Simulation summary

At the CHGNet 0.3.0 (machine-learned potential) level, magnetite (Fe3O4) shows a frequency of the lowest Γ-point optical mode (negative values denote imaginary frequencies) of 69.88 1/cm.

According to HSE, RhPt5 (Cmmm) (remark: without LO-TO splitting) has an ω_max(Γ) of 202 1/cm.

At the GGA-PBEsol level, Ti4Mo3Pt (Pmmm) shows a resistivity ρ at 300 K of 22.1 micro-ohm cm.

According to PET-OMAD-S (machine-learned potential), MoPd5 (P-62m) has a compression modulus of 224 GPa.

According to GFN1-xTB (tight binding), Ga3AlPAs3 (Amm2) (under biaxial strain of +1.5% in the (001) plane, other dimensions fixed) has an energy relative to the unstrained structure of 3.906 meV/atom and an average in-plane stress (tensile positive) of 1.811 GPa.

At the GGA-PBEsol level, SrFeMnSi2 (I-4m2) shows a cell volume per atom of 16.5 A^3/atom.

At the r2SCAN+SOC level, Na4H3F (I4/mmm) shows a me* of 0.55 m_e.

Experiment gives unstrained Au (cubic, Fm-3m) a = 4.07 Å. Experiment gives unstrained Au (native gold, Fm-3m) a density of 19.3 g/cm³. According to r²SCAN, Au (Fm-3m) (+3% biaxial strain in the (111) plane) has an a of 4.154 Å, a ρ_calc of 18.31 g cm⁻³, a mean NN distance of 2.870 Å, a shortest Au nearest-neighbour distance of 2.870 Å, a longest Au–neighbour distance in the first coordination sphere of 3.003 Å and an out-of-plane strain normal to (111) of -3.905 %.

According to r²SCAN, KMg4SbBi2 (P4/mmm) (remark: doubtful: two programs disagree under PBEsol) has an ε∞ (isotropic average) of 8.976 and a long-wavelength refractive index n∞ averaged over polarisation directions of 2.996.

According to BEEF-vdW, LiZrRhSi (F-43m) (remark: doubtful) has a me* of 4.69 m_e.

At the DFT-LDA level, MgCdZnS3 (R3m) shows a computed energy band gap of 1.55 eV.

In the lab, unstrained MoTe2 (2H, P63/mmc) shows a band gap of 1.0 eV (indirect, bulk). According to evGW0@PBEsol, 2H-MoTe2 (P63/mmc) (+3% [1-100]/[0001] shear strain) has a computed energy band gap of 0.98 eV.

According to vdW-DF2, WRh2Cu (I4/mmm) has a computed energy band gap of 0.00 eV.

According to GGA-PBEsol, Au4Ca4BiSb3 (P-43m) has a cell volume per atom of 25.5 A^3/atom.

Measurements on NiB (Cmcm) find a volume of 8.02 Å³/atom (diffraction). According to TPSS, NiB (I41/amd) has a cell volume per atom of 7.9 A^3/atom.

According to PET-OMAD-S (machine-learned potential), In5AlP6 (P3m1) has a cell volume per atom of 24.5 A^3/atom.

According to PET-OMAD-S+D3(BJ) (machine-learned potential), beta-V2O5 (P21/m) (+1.2% biaxial strain in the (001) plane) has an energy relative to the unstrained structure of 2.553 meV/atom and an average in-plane stress (tensile positive) of 3.054 GPa.

In experiments on NbO (Pm-3m), the volume is 12.44 Å³/atom (diffraction). At the r2SCAN+D3(BJ) level, NbO (Pm-3m) shows a cell volume per atom of 12.4 A^3/atom.

At the PET-MAD-S 1.6 (machine-learned potential) level, Cd4Zn4S5Se3 (P3m1) shows an arithmetic mean of the Voigt and Reuss shear moduli of 21.02 GPa, a Hill-averaged Young's modulus of 56.46 GPa, an elastic constant C11 of 86.53 GPa, an elastic constant C12 of 45.81 GPa, an elastic constant C13 of 40.81 GPa and an elastic constant C33 of 115.1 GPa.

At the GGA-PBEsol level, Ti2Ni (I4/mcm) (using the Hf2Ni cell parameters) (remark: without LO-TO splitting) shows an ω_max(Γ) of 197 1/cm.

According to DD-RSH-CAM+SOC, HgNO2 (P21/c) (external pressure of 3 GPa) has a computed energy band gap of 3.28 eV.

At the PET-MAD-S 1.6 (machine-learned potential) level, Rb2Ra2SO2 (C2/m) shows a compression modulus of 28 GPa.

At the SevenNet-0 (machine-learned potential) level, TaNbGe (Fmmm) (under uniaxial strain of +1% in the [001] direction) (remark: without LO-TO splitting) shows an ω_max(Γ) of 245 1/cm.

At the GGA-PBEsol level, MoPd3 (I4/mmm) shows an average DOS within approximately ±0.2 eV of the Fermi level of 0.759 states/eV per atom, an average Fermi velocity of 3.808 10⁵ m/s, an arithmetic mean of the Voigt and Reuss shear moduli of 104.6 GPa, a Hill-averaged Young's modulus of 274.6 GPa, an elastic constant C11 of 331.4 GPa and an elastic constant C12 of 210.8 GPa.